Compound & Space group & Case & Theory & Remark & Volume [Å³ per atom] & measured \\
\hline
HgCu5 & Amm2, no. 38 & - & BEEF-vdW & - & 14.3 & - \\
CrAl2Mo2C5 & R3m, no. 160 & - & r²SCAN & - & 9.8 & - \\
molybdenum & Fm-3m, no. 225 & - & PBEsol & - & 15.5 & Mo (Im-3m): volume = 15.59 Å³/atom (diffraction) \\
C10H2I2O2S2 & P2_1/c, no. 14 & at 6 GPa & r2SCAN+D4 & - & 12.8 & C10H2I2O2S2 (P21/c) at ambient pressure: volume = 16.37 Å³/atom (93 K, diffraction) \\
BaCaSeTe & R3m, no. 160 & - & PBEsol & - & 33.0 & - \\
Ba3NiO4 & R-3c, no. 167 & - & rigid-ion Morse (force field) & - & 18.9 & - \\
Y2Pt10Al3Ga & Amm2, no. 38 & - & r²SCAN & - & 15.8 & - \\
AuAsO2 & C2/m, no. 12 & - & PBEsol & - & 14.7 & - \\
MnPd10 & C2/m & - & PBEsol & - & 14.4 & - \\
cadmium diarsenide & I4_122, no. 98 & -0.8% biaxial strain in the (100) plane & PBEsol & - & 24.4 & - \\
CaRhFeGe2 & I-4m2, no. 119 & - & r²SCAN & doubtful & 17.6 & - \\
Mg3Al2S6 & R3 & - & r²SCAN & - & 22.9 & - \\
Mg6SnSiNF & F-43m, no. 216 & -0.8% uniaxial strain along [111] & PET-MAD-S 1.6 (machine-learned potential) & - & 16.2 & - \\
SiTe2 & I4/mcm & at 3 GPa & BEEF-vdW & - & 25.4 & - \\
strontium hexafluorogermanate & R-3, no. 148 & - & LDA & doubtful: it relaxed to a cell whose proportions differ from the given one's by over 8% & 12.8 & - \\
hexagonal chromium disilicide & - & -1.5% biaxial strain in the (0001) plane & r²SCAN & - & 11.3 & unstrained CrSi2 (P6422): volume = 12.02 Å³/atom (diffraction) \\